How well do first-principles methods describe VP2O7 (P-1)?

### Volume
| source | value | notes |
|---|---|---|
| measured | 13.61 Å³/atom | 293 K, diffraction |
| r2SCAN+U | 12.56 Å³/atom | calculated |
| DFT-PBE | 13.24 Å³/atom | calculated |
| DFT (r2SCAN) | 12.52 Å³/atom | calculated |